formula; space group; system; functional; remark; result; experiment
Cd4AlZn7S12; Cm; close pair; LDA; doubtful: it includes the strain energy of another functional's geometry; pair interaction energy (negative = attractive) 0.143 eV; -
CdHgZn2S4; Pm; -; PBEsol; -; "calculated largest energy gap near the Fermi level 0.763 eV; calculated E_LUMO − E_HOMO 0.763 eV"; -
copper(II) sulfate; P-42c, tetragonal; -; LDA+U; -; "DOS within ~0.4 eV of EF 0.110 states/eV per atom; spin polarisation near the Fermi level -30.35 %; max. atomic spin moment ms 0.715 μB"; CuSO4 (Pnma): ordered moment = 1 μB (for Cu, roughly, by neutron diffraction)
ordered Zr0.75Ti0.25Se2; R-3m, rhombohedral; substitutional vanadium impurity at the zirconium site, substitution level 1/6; r2SCAN0; doubtful: the moment doesn't fit the electron count, so bands are partly filled on this k-mesh; "calculated largest energy gap near the Fermi level 0.637 eV; calculated E_LUMO − E_HOMO 0.000 eV; net spin magnetization integrated over the cell 2 μB; max. atomic spin moment ms 1.908 μB"; -
Ag2CuAsO4; P1, triclinic; -; HSE06; -; "calculated largest energy gap near the Fermi level 1.109 eV; calculated E_LUMO − E_HOMO 1.109 eV"; -
WMo2STeSe4; Cm; -; rev-vdW-DF2; -; atomic volume 20.9 Å^3/atom; -
ZnP2; Pna21; (100) surface, 18.4 Å film; HSE06; -; calculated Eg 2.14 eV; bulk ZnP2 (β, monoclinic): band gap = 1.6 eV (single crystal, exciton series limit, exciton absorption series)
CdAlSbTe; R3m, rhombohedral; substitutional bismuth impurity at the tellurium site (Bi_Te), substitution level 1/7; r2SCAN; doubtful; "net spin magnetization integrated over the cell 0.500 μB; max. atomic spin moment ms 0.106 μB"; -
ordered GaTe0.5S0.5; C2/m, monoclinic; -; LDA; -; hole effective mass mh* harmonically averaged over directions 0.282 m_0; -
BaSiSe3 (001); C2/m, monoclinic; d_slab = 21.3 Å; HSE06; -; "average nearest-neighbor distance 2.458 angstrom; film thickness t from the outermost nuclear positions 19.01 angstrom; shortest interatomic distance d_min 2.203 angstrom"; -
ordered Ta1.5Nb2.5N3; Amm2, orthorhombic; -; HSE06; -; atomic volume 11.7 Å^3/atom; -
Rh2Sn3; P63/mmc; (11-20) surface, 8.3 Å film; HSE06; doubtful: it includes the strain energy of another functional's geometry; surface energy σ 1.19 J/m²; -
ZrTi2Te6; P-31m; -; rev-vdW-DF2; -; atomic volume 27.7 Å^3/atom; -
Sr2IrNi; R3m; -; HSE06; -; DOS within ~0.4 eV of EF 0.578 states/eV per atom; -
Pd2In3; P-3m1; Sn substituting for Pd, 1 in 12; HSE06; doubtful; DOS within ~0.4 eV of EF 0.204 states/eV per atom; -
Mg3Au2In; Pmc21, orthorhombic; neutral gold vacancy (V_Au) (next to 1 In and 8 Mg), 24-atom supercell, elemental reference states; PET-MAD-S 1.6 (machine-learned potential); -; formation enthalpy 1.77 eV; -
VMo2NbSe8; P-6m2, hexagonal; substitutional arsenic impurity at the selenium site (As_Se) (site 4 of 4), substitution level 1/24; rVV10; doubtful; substitution energy E_sub 1.52 eV; -
MgLa3Zn4 (10-10); R-3m, rhombohedral; d_slab = 4.4 Å; PBEsol; -; WF 3.14 eV; -
Ca2Nb2O7; C2/m; (110) surface, 16.4 Å film; vdW-DF3-opt1; doubtful: it includes the strain energy of another functional's geometry; surface energy σ 0.88 J/m²; -
Fe4PdNi7; P-1, triclinic; -; PBEsol; -; "DOS within ~0.4 eV of EF 1.019 states/eV per atom; spin polarisation near the Fermi level -53.49 %; max. atomic spin moment ms 2.695 μB"; -
hexagonal perovskite barium nickelate; -; -; r2SCAN; -; atomic volume 13.2 Å^3/atom; volume = 13.20 Å³/atom (diffraction)
Cs2OsCl5Br (100); I4mm, tetragonal; d_slab = 7.3 Å; r2SCAN; -; electron affinity 5.01 eV; -
CsCo2S2; I4/mmm, tetragonal; -; PBEsol; -; net spin moment 0.31 Bohr magnetons per atom; -
IrRh4Al5; P4/mmm, tetragonal; neutral aluminum antisite on the iridium site (Al_Ir), 40-atom simulation cell; r2SCAN; -; "average displacement of first-nearest-neighbor atoms away from the defect site 0.054 angstrom; maximum host-atom displacement 0.054 angstrom"; -
RbLi2F3; Immm, orthorhombic; -; PBEsol; -; "c33 86.73 GPa; c44 18.69 GPa; Hill-averaged Poisson ratio 0.341"; -
FePd4Co2Pt2; C2/m, monoclinic; -; EAM (force field); -; "speed of sound (shear waves, polycrystal) 2.225 km/s; θD from the mean sound velocity 312.2 K"; -
Hf2TaAu; P4/mmm, tetragonal; neutral tantalum vacancy (V_Ta), 32-atom supercell, elemental reference states; PET-OMAD-S (machine-learned potential); doubtful: it relaxed to a cell whose proportions differ from the given one's by over 8%; formation enthalpy 1.47 eV; -
Ta3Mo5; I4mm; V substituting for Ta (next to 8 Mo and 6 Ta), 1 in 12; r2SCAN+SOC; doubtful: it includes the strain energy of another functional's geometry; substitution energy E_sub 0.28 eV; -
NiAs-type AlP; P63/mmc; neutral H interstitial, 48-atom cell, P-rich; MACE-MPA-0 (machine-learned potential); -; formation enthalpy 0.91 eV; -
KBaHgBi; F-43m, cubic; -; HSE06; -; hole effective mass mh* harmonically averaged over directions 0.388 m_0; -
LaIrGe2; -; (001) film, t ≈ 9 Å, outermost Ir atoms replaced with Ni; BEEF-vdW; -; WF 4.01 eV; -
ordered Ta0.25Nb0.75Al3; P2/m, monoclinic; substitutional germanium impurity at the aluminum site (Ge_Al) (site 1 of 6), substitution level 1/24; MACE-MPA-0 (machine-learned potential); -; substitution energy E_sub 0.39 eV; -